formula	space group	system	observed	theory	remark	result
monoclinic GaAl5PAs5	Cm, no. 8	on the lattice of InAl5PAs5	-	HSE06@PBE	-	calculated band gap 2.09 eV
ZrWN2	P-6m2	at 4 GPa	-	LDA	-	density of states within about 0.2 eV of the Fermi level 0.211 states/eV per atom; mean Fermi velocity 2.878 10⁵ m/s
hexagonal MoReS4	P-6m2, no. 187	-	-	PBE+D3(BJ)	-	density 6.676 g/cm³; mean distance to the nearest neighbour 2.398 Å; lattice constant a 3.142 Å; lattice constant c 11.94 Å; mean distance from the S site to its 3 nearest neighbours 2.398 Å
hexagonal Ta4AlC3	P63/mmc, no. 194	+2.4% biaxial strain in the (0001) plane	-	PBE	-	density of states within about 0.4 eV of the Fermi level 0.302 states/eV per atom
AgBiS2	R-3m	+3.6% uniaxial strain along [11-20]	unstrained AgBiS2 (P-3m1): volume 22.79 Å³/atom (diffraction)	WC	-	volume 21.6 Å³/atom
cubic BiTiO3	Pm-3m, no. 221	-	-	revPBE	-	calculated band gap 0.00 eV
monoclinic ordered Ta0.5Nb0.5SbO5	Pm, no. 6	+1.2% biaxial strain in the (001) plane	-	PBEsol	-	calculated smallest direct gap 1.349 eV
Ge4SSe3	Pm	+1% uniaxial strain along [010], other dimensions held	-	PBE	doubtful	hole mass (harmonic mean over directions) 0.571 m_e